Simulation summary

compound; symmetry; system; observed; functional; remark; V/N [Å³/atom]
ramsdellite-type titanium(IV) oxide; -; -1% (100) biaxial strain; unstrained TiO2 (Pnma): volume = 11.43 Å³/atom (diffraction); GFN1-xTB (tight binding); -; 10
MgAuPd₂; P4₂/mmc, #131; +1.5% uniaxial deformation along [110]; -; EAM (force field); -; 17
hexagonal magnesium diboride; -; -; volume = 9.68 Å³/atom (diffraction); vdW-DF3-opt2; -; 10
AlGaAsSb; Pmc2₁, #26; -; -; PET-OMat-S (machine-learned potential); -; 27
CdMgSe₂; P3̄m1, #164; -; -; MACE-MPA-0 (machine-learned potential); -; 22
Sn₂Zn₂CaBa; Imm2, #44; at p = 1 GPa; -; PET-MAD-S 1.6 (machine-learned potential); -; 28
Ni₄TiZrHfAs₃P; Pm, #6; -1% (001) biaxial strain; -; r2SCAN; -; 15
MgCu₂Au; I4̄m2, #119; -; -; WC; -; 14
YTiGe; P4/nmm; -; volume = 20.85 Å³/atom (diffraction); r2SCAN; -; 21
IrFe₄Ti; F4̄3m, #216; -1.2% uniaxial deformation along [001]; -; r2SCAN; doubtful; 13
ScRbCs₂F₆; Fm3̄m, #225; -; -; r2SCAN; -; 21
BaTiPb2O6; F-43m; -; -; r2SCAN; -; 14
ZrS (zirconium monosulfide); P4/nmm, #129; +1% uniaxial deformation along [100]; unstrained ZrS (P4/nmm): volume = 19.88 Å³/atom (diffraction); r2SCAN; -; 18
Ir₂TiWO₈; Cmm2, #35; +0.5% (100) biaxial strain; -; PBEsol; -; 11
AuCl3; P21/c; +2% biaxial strain in the (001) plane; unstrained AuCl3 (P21/c): volume = 26.81 Å³/atom (diffraction); rev-vdW-DF2; -; 26
Ga₆InSb₄As₃; R3m, #160; -; -; PET-OMat-S (machine-learned potential); -; 28
GaIn₂Mg₃Ba₃; P6̄2m, #189; -; -; r2SCAN; -; 33
W₂Si; P3̄1m, #162; -; -; MS2; -; 17
GaFe₂Ti; P4/mmm, #123; -; GaFe2Ti (Fm-3m): volume = 12.54 Å³/atom (diffraction); MACE-MPA-0 (machine-learned potential); -; 13
Pb4S3Te; C2/m; +1.5% uniaxial strain along [100]; -; r2SCAN; -; 29
HgAg₂Yb₃Ge₃; Cm, #8; -; -; PBEsol; -; 20
CuYO₃; R3̄c, #167; -; -; r2SCAN; -; 11
antiperovskite AlLu₃C; -; -; -; OFR2; -; 21
NbVO₄; P4̄m2, #115; -; -; r2SCAN; -; 10
AuAlSe2; R-3m; -; -; LDA; -; 22
FeSc₃O₆; Cmc2₁, #36; -; -; PET-OMat-S (machine-learned potential); not the ground state; 11
SrY2Se4; P2/m; -; -; PBEsol; -; 29
anti-ThCr2Si2-type BiGd₂O₂; -; -; -; PBEsol; -; 20
CuNi₃; Pmmn, #59; -; -; r2SCAN; -; 11
CrO (chromous oxide); P4₂/mmc, #131; -0.8% (001) biaxial strain; -; MACE-MPA-0 (machine-learned potential); doubtful: it relaxed to a cell whose proportions differ from the given one's by over 8%; 13
Ga₂Os; Fddd, #70; -; -; PBEsol; -; 14
TaCo3; R-3m; -; volume = 12.21 Å³/atom (diffraction); r2SCAN; -; 12